DFT results

MACE-MPA-0 (machine-learned potential) run on LiBa₂ReO₆ (Fm-3m), cell parameters taken from LiSr₂ReO₆ finished: shear modulus (Hill average) = 58.42 GPa, Young's modulus (Hill average) = 153.9 GPa, elastic constant C11 = 191.9 GPa, elastic constant C12 = 114.4 GPa, elastic constant C44 = 76.92 GPa, Poisson's ratio (Hill average) = 0.317
PBE run on Cd4CI4 (I4/mmm) (remark: doubtful) finished: density of states within about 0.2 eV of the Fermi level = 0.130 states/eV per atom
r2SCAN run on Si9Ge3N16 (P1), -1.5% biaxial strain in the (100) plane, other dimensions held finished: energy relative to the unstrained cell = 8.516 meV/atom, mean in-plane stress, positive in tension = -8.566 GPa
rSCAN run on Ag₆InSn (P4/mmm) (remark: doubtful: it includes the strain energy of another functional's geometry) finished: formation energy = 0.0 eV per atom
EAM (force field) run on Pt3Pd (Cmmm), +1% uniaxial strain along [100] finished: volume = 15 Å³ per atom
PBEsol run on NaLi₂CuO₂ (I4mm), (001) in-plane biaxial strain of -1.5% finished: energy relative to the unstrained cell = 1.772 meV/atom, mean in-plane stress, positive in tension = -1.388 GPa
PET-OMat-S (machine-learned potential) run on SrVPb2 (I4/mmm) finished: formation energy = 0.1 eV per atom
PBEsol run on ordered InP₀.₅As₀.₅ (P3m1), P3m1 ordered phase, 50% dissimilar pairs (remark: doubtful: the gap is so narrow that the bands may be crossed or inverted) finished: calculated band gap = 0.1 eV
PBEsol run on ordered Hf₁.₅Zr₀.₅CN (Pm) finished: volume = 12 Å³ per atom
PBEsol run on Zn₃S₂Se (Imm2) finished: density = 4.646 g/cm³, mean distance to the nearest neighbour = 2.337 Å, lattice constant a = 3.852 Å, lattice constant b = 11.56 Å, lattice constant c = 5.446 Å, mean distance from the Zn site to its 4 nearest neighbours = 2.360 Å
PBEsol run on LaYV2O8 (I-4m2), +3.38% shear strain between [110] and [001] finished: energy relative to the unstrained cell = 1.962 meV/atom, shear stress = 1.328 GPa
HSE06 run on NaAgSe (P4/nmm) finished: calculated smallest direct gap = 0.984 eV
PBE run on ordered Sn₀.₅Si₀.₅O₂ (C2), (001) in-plane biaxial strain of -1% finished: lattice constant a = 5.266 Å, lattice constant b = 9.335 Å, lattice constant c = 9.034 Å, density = 3.153 g/cm³, mean distance to the nearest neighbour = 1.708 Å, shortest distance from Si to its first shell of neighbours = 1.622 Å
r2SCAN run on YSc₃AlN₅ (Imm2) finished: calculated smallest direct gap = 1.177 eV
r2SCAN run on HfNbSe₂Te₂, 2D sheet finished: density of states within about 0.2 eV of the Fermi level = 0.513 states/eV per atom
PBEsol run on CsTaS₃ (P6₃mc), (0001) in-plane biaxial strain of -1% finished: calculated band gap = 0.3 eV
PBE run on ordered Hf₀.₂₅Zr₀.₇₅Se₂ (P-4m2) finished: hole mass (harmonic mean over directions) = 0.268 m_e
PBEsol run on TiNiSi4 (Amm2) finished: volume = 13 Å³ per atom
PBE run on Ho₂FeC₄ (Ibam) finished: formation energy = -0.3 eV per atom
PBE run on VRuNiSi (I-4m2), at 16 GPa finished: net magnetic moment = 0.3 μB per atom
PET-OMAD-S (machine-learned potential) run on CuZn (Pm-3m), on the lattice of AuZn (remark: without LO-TO splitting) finished: highest zone-center phonon frequency = 116 cm⁻¹
optB88-vdW run on L12 MgAg3 (Pm-3m) finished: volume = 18 Å³ per atom [experimental value: volume = 17.34 Å³/atom (diffraction)]
WC run on TaFePtNi (P4mm) finished: net magnetic moment = 0.9 μB per atom
optB86b-vdW run on tetragonal perovskite PTO finished: calculated smallest direct gap = 2.917 eV
r²SCANh run on Pb2HfTiO6 (Pmm2), +1.5% uniaxial strain along [010], other dimensions held finished: calculated band gap = 3.5 eV
LDA run on alpha-Sr₃P₂O₈ (R-3m), (0001) in-plane biaxial strain of +0.8% finished: strain normal to the (0001) plane = -0.449 %
PBEsol run on 2H delafossite cuprous aluminate, (0001) in-plane biaxial strain of -1.2% finished: energy relative to the unstrained cell = 3.470 meV/atom, mean in-plane stress, positive in tension = -4.408 GPa
PBE run on ordered Sn₀.₂₅Ge₀.₆₂₅Si₀.₁₂₅ (Pm), ε_[100] = +4.5%, uniaxial finished: calculated band gap = 0.0 eV
PBEsol run on tellurium-I, ε_[11-20] = +0.8%, uniaxial finished: volume = 32 Å³ per atom [experimental value: unstrained Te (P3121): volume = 33.94 Å³/atom (diffraction)]
PBE run on Sb₂Se₂Te, 2D sheet finished: ionization potential = 5.5 eV
PBE run on Y2Sc4InN7 (R3m) finished: calculated band gap = 0.3 eV
PBE0@PBE run on Sn₂GeSeTe₂ (P3m1) finished: calculated smallest direct gap = 1.055 eV